{"formula": "In2Te", "sg": "Cmcm, orthorhombic", "case": "-2% biaxial strain in the (100) plane", "xc": "HSE06", "density of states within about 0.2 eV of the Fermi level [states/eV per atom]": 0.306, "energy relative to the unstrained cell [meV/atom]": 3.747, "mean in-plane stress, positive in tension [GPa]": -0.997}
{"formula": "Sr2Ge", "sg": "Fm-3m, cubic", "xc": "HLE16", "electron effective mass [electron masses]": 0.94}
{"formula": "Sc2N", "sg": "P63mc, hexagonal", "xc": "r²SCAN", "formation energy [eV per atom]": -1.43}
{"formula": "SnHfSiGeO7", "sg": "P1, triclinic", "xc": "r²SCAN+D3(BJ)-ATM", "remark": "doubtful: the cell and its end members may not have kept one structure", "energy of mixing from SnHfGe2O7 and SnHfSi2O7 in the C2 structure [meV/atom]": 2.343}
{"formula": "GaAlAs2", "sg": "Pmc21", "xc": "r²SCAN", "volume [Å³ per atom]": 22.8}
{"formula": "CsK2Sb", "sg": "Fm-3m", "xc": "r²SCAN", "formation energy [eV per atom]": -0.57}
{"formula": "V4GaGe", "sg": "P4/mmm", "xc": "LDA", "formation energy [eV per atom]": -0.29}
{"formula": "AgCuPS4", "sg": "I-4, tetragonal", "case": "-3% biaxial strain in the (001) plane", "xc": "LDA", "volume [Å³ per atom]": 19.9}
{"formula": "CsNa2H3", "sg": "Immm, orthorhombic", "xc": "LDA", "remark": "without LO-TO splitting", "highest zone-center phonon [cm⁻¹]": 941}
{"formula": "ScInN2", "sg": "P3m1", "case": "-4.5% uniaxial strain along [1-100], other dimensions held", "xc": "AM05", "energy relative to the unstrained cell [meV/atom]": 22.14, "uniaxial stress, positive in tension [GPa]": -10.46}
{"formula": "Ca3BAsO3", "sg": "P63/mmc, hexagonal", "xc": "r²SCAN", "calculated smallest direct gap [eV]": 2.824}
{"formula": "TiTa2N", "sg": "P4/nmm, tetragonal", "xc": "PBEsol", "phonon-limited resistivity at 300 K [μΩ cm]": 29.0}
{"formula": "AuBr3", "sg": "P-1, triclinic", "case": "at 4.5 GPa", "xc": "rVV10", "volume [Å³ per atom]": 25.9, "measured": "AuBr3 (P21/c) at ambient pressure: volume = 30.66 Å³/atom (diffraction)"}
{"formula": "YAg2In", "sg": "Fm-3m, cubic", "xc": "r²SCAN+SOC", "density of states within about 0.2 eV of the Fermi level [states/eV per atom]": 0.323, "mean Fermi velocity [10⁵ m/s]": 7.584}
{"formula": "InBiO4", "sg": "Cmmm", "case": "+1.5% biaxial strain in the (001) plane", "xc": "PBEsol", "energy relative to the unstrained cell [meV/atom]": 3.886, "mean in-plane stress, positive in tension [GPa]": 3.038}
{"formula": "CaTlO6I", "sg": "P312, trigonal", "case": "on the lattice of BaTlO6I", "xc": "PBEsol", "remark": "without LO-TO splitting", "highest zone-center phonon [cm⁻¹]": 617}